First-principles data

- Rb2MnF5 (#123): rMS-RPBEl largest spin moment on one atom 3.650 μB [measured: ordered moment 3.3 μB (for Mn, neutron powder diffraction)]
- Ti2CF2 MXene: r²SCAN+D3(BJ) density of states within about 0.4 eV of the Fermi level 0.335 states/eV per atom
- rock-salt YSe, arsenic-for-selenium substitution (AsSe), substitution level 1/27: PBEsol density of states within about 0.4 eV of the Fermi level 0.440 states/eV per atom
- ordered In0.3Ga0.1Al0.6As0.6Sb0.4 (#5): PBEsol formation energy -0.21 eV/atom
- (001)-oriented V2MoO6 surface (#136), 16.5 Å thin film: r2SCAN mean distance to the nearest neighbour 1.903 Å, distance between the film's outermost nuclei 15.81 Å, shortest distance between two atoms 1.793 Å
- HfNi3 (#59): r2SCAN (remark: doubtful: the average over energy may be far from the value at the Fermi level itself, and can even change the other way) density of states within about 0.4 eV of the Fermi level 0.602 states/eV per atom
- HfPt5Pb2 (I4/mmm): r2SCAN (remark: doubtful: the cell and its end members may not have kept one structure) energy of mixing from Hf3Pb and Pt3Pb in the Pm-3m structure -191.1 meV/atom
- Hf3N (P6322), (11-20) surface, 13.8 Å film: PBEsol calculated band gap 0.00 eV